Simulation summary

Hartree-Fock run on ordered Cd0.4Zn0.6O [R-3m] finished: calculated largest Eg near the Fermi energy = 10.42 eV, calculated gap between the highest occupied and lowest unoccupied levels = 10.42 eV [lab value: Cd0.4Zn0.6O (alloy, wurtzite, P63mc): optical gap = 2.95 eV (direct, electrodeposited polycrystalline film, optical transmission)]
r²SCANh run on wolframite-type GaTaO4, point defect Ir_Ta, substitution level 1/4 finished: calculated largest Eg near the Fermi energy = 1.830 eV, calculated gap between the highest occupied and lowest unoccupied levels = 0.998 eV, total magnetic moment per cell = 2 μB, highest spin magnetic moment among all atomic sites = 0.970 μB [lab value: undoped GaTaO4 (P2/c): band gap = 4.61 eV (powder, diffuse reflectance)]
HSEsol run on AsP3 [Cm] finished: calculated largest Eg near the Fermi energy = 0.356 eV, calculated gap between the highest occupied and lowest unoccupied levels = 0.356 eV
rVV10 run on Nb2Se9 [C2/c] finished: calculated largest Eg near the Fermi energy = 0.418 eV, calculated gap between the highest occupied and lowest unoccupied levels = 0.418 eV
HSE06 run on MgCdZn2S4 [I-42m], point defect O_S, substitution level 1/20 finished: calculated largest Eg near the Fermi energy = 2.923 eV, calculated gap between the highest occupied and lowest unoccupied levels = 2.923 eV
HSE06 run on BaCa2MgSi2O8 [P-3] finished: calculated largest Eg near the Fermi energy = 6.935 eV, calculated gap between the highest occupied and lowest unoccupied levels = 6.935 eV
HSE06 run on K2ZnO2 [Ibam], point defect Ba_K, substitution level 1/12 finished: calculated largest Eg near the Fermi energy = 3.181 eV, calculated gap between the highest occupied and lowest unoccupied levels = 0.000 eV
HSE06+D3(BJ) run on BiInSb6Te12 [P1], point defect V_Te (q = 0) (site 1 of 12), 40-atom simulation cell finished: calculated largest Eg near the Fermi energy = 0.401 eV, calculated gap between the highest occupied and lowest unoccupied levels = 0.401 eV
HSE06 run on Ba2V3O9 [P21], point defect Mo_V (site 2 of 3), substitution level 1/6 (remark: doubtful: the run may have ended in a false, metastable or unconverged electronic or spin state) finished: calculated largest Eg near the Fermi energy = 1.480 eV, calculated gap between the highest occupied and lowest unoccupied levels = 0.000 eV, highest spin magnetic moment among all atomic sites = 1.264 μB
HSE06 run on MgTa2O6 [P42/mnm], point defect Br_O (site 2 of 2), substitution level 1/24 finished: calculated largest Eg near the Fermi energy = 4.121 eV, calculated gap between the highest occupied and lowest unoccupied levels = 0.000 eV [lab value: undoped MgTa2O6 (P42/mnm): band gap = 4.28 eV (absorption edge in optical transmission)]
vdW-DF run on Cd4ZnS5 [I-4], Br substituting for S (next to 4 Cd), 1 in 15 finished: calculated largest Eg near the Fermi energy = 1.359 eV, calculated gap between the highest occupied and lowest unoccupied levels = 0.000 eV
r²SCANh run on In2GaAl5N8 [Cm], Sc substituting for In (site 1 of 2), 1 in 4 finished: calculated largest Eg near the Fermi energy = 3.543 eV, calculated gap between the highest occupied and lowest unoccupied levels = 3.543 eV
DD-RSH-CAM run on Ag4Cu4Ti2SeS7 [Cm], distant dopant pair finished: calculated largest Eg near the Fermi energy = 2.914 eV, calculated gap between the highest occupied and lowest unoccupied levels = 2.914 eV
HSE06 run on ordered ZnSe0.5Te0.5 [Cm], point defect V_Te (q = 0) (site 1 of 3), 36-atom simulation cell finished: calculated largest Eg near the Fermi energy = 1.882 eV, calculated gap between the highest occupied and lowest unoccupied levels = 1.882 eV [lab value: undoped ZnSe0.5Te0.5 (alloy, F-43m): band gap = 2.3 eV]
r2SCAN run on Cu3P2O8 [R3], point defect Ge_P (site 2 of 2), substitution level 1/4 (remark: not the ground state; doubtful) finished: calculated largest Eg near the Fermi energy = 1.828 eV, calculated gap between the highest occupied and lowest unoccupied levels = 0.000 eV
r2SCAN run on YLu2ScO6 [R3], point defect V_Lu (q = 0) (site 1 of 2), 30-atom simulation cell finished: calculated largest Eg near the Fermi energy = 4.118 eV, calculated gap between the highest occupied and lowest unoccupied levels = 0.095 eV
PBEsol run on SrAl4O7 [C2/c], point defect K_Sr, substitution level 1/4 finished: calculated largest Eg near the Fermi energy = 3.970 eV, calculated gap between the highest occupied and lowest unoccupied levels = 0.104 eV [lab value: SrAl4O7 (C2/c): optical gap = 5.11 eV (powder, doped with 15% Dy3+, combustion synthesis, UV absorption)]
HSE06 run on CsCeCdSe3 [Cmcm] (remark: doubtful) finished: calculated largest Eg near the Fermi energy = 3.140 eV, calculated gap between the highest occupied and lowest unoccupied levels = 3.140 eV [lab value: band gap = 2.4 eV (orthorhombic)]
HSE06 run on In5AlAs6 [Pm] finished: calculated largest Eg near the Fermi energy = 0.719 eV, calculated gap between the highest occupied and lowest unoccupied levels = 0.719 eV
mBEEF run on Cd4Hg2S5Te [C222] finished: calculated largest Eg near the Fermi energy = 0.907 eV, calculated gap between the highest occupied and lowest unoccupied levels = 0.907 eV
HSE06 run on LaSeCl [Pnma], point defect V_La (q = 0), 24-atom simulation cell finished: calculated largest Eg near the Fermi energy = 0.873 eV, calculated gap between the highest occupied and lowest unoccupied levels = 0.785 eV, total magnetic moment per cell = 1 μB, highest spin magnetic moment among all atomic sites = 0.212 μB
BLYP run on A-type Y2O3, point defect P_O (6-fold site), substitution level 1/18 finished: calculated largest Eg near the Fermi energy = 2.474 eV, calculated gap between the highest occupied and lowest unoccupied levels = 0.000 eV [lab value: undoped Y2O3 (Ia-3): band gap = 5.6 eV (approximate value)]
r²SCAN+D3(BJ) run on K2SiAs2 [Ibam], neutral Ne interstitial, 30-atom cell finished: calculated largest Eg near the Fermi energy = 1.363 eV, calculated gap between the highest occupied and lowest unoccupied levels = 1.363 eV
r2SCAN run on PbHfO3 [P21/m], point defect Sb_Pb, Sb doping level: 12.5% finished: calculated largest Eg near the Fermi energy = 2.371 eV, calculated gap between the highest occupied and lowest unoccupied levels = 0.000 eV [lab value: undoped PbHfO3 (perovskite, Pbam): band gap = 3.4 eV (optical measurement)]
LC-ωPBE run on ordered Mg0.25Cd0.75Te [Amm2] finished: calculated largest Eg near the Fermi energy = 6.485 eV, calculated gap between the highest occupied and lowest unoccupied levels = 6.485 eV
r²SCAN0 run on LuScTa2O8 [P2], neutral O vacancy (next to 1 Lu, 1 Sc and 1 Ta), 24-atom cell finished: calculated largest Eg near the Fermi energy = 3.581 eV, calculated gap between the highest occupied and lowest unoccupied levels = 2.926 eV
DD-PBE0 run on ordered Mg0.5Zn0.5O [P63mc], point defect V_Mg (q = 0), 32-atom simulation cell finished: calculated largest Eg near the Fermi energy = 1.909 eV, calculated gap between the highest occupied and lowest unoccupied levels = 1.796 eV, total magnetic moment per cell = 2 μB, highest spin magnetic moment among all atomic sites = 0.543 μB [lab value: Mg0.5Zn0.5O (alloy): band gap = 4.5 eV (film)]
DSH run on YMoN3 [C2/c], point defect Ta_Mo, substitution level 1/8 (remark: doubtful) finished: calculated largest Eg near the Fermi energy = 1.685 eV
HSE06 run on Rb2Pt3S4 [Fmmm], point defect S_i (q = 0), 36-atom simulation cell finished: calculated largest Eg near the Fermi energy = 2.313 eV, calculated gap between the highest occupied and lowest unoccupied levels = 2.313 eV
TPSSh run on CaSiO3-walstromite, point defect Sn_Si (site 1 of 3), substitution level 1/6 finished: calculated largest Eg near the Fermi energy = 4.738 eV, calculated gap between the highest occupied and lowest unoccupied levels = 4.738 eV
PBEsol run on Ag2CdSiS2Se2 [Fmm2], point defect P_S, substitution level 1/8 finished: calculated largest Eg near the Fermi energy = 0.438 eV, calculated gap between the highest occupied and lowest unoccupied levels = 0.000 eV
r2SCAN run on ZnIn2SnO6 [R3] finished: calculated largest Eg near the Fermi energy = 1.890 eV, calculated gap between the highest occupied and lowest unoccupied levels = 1.890 eV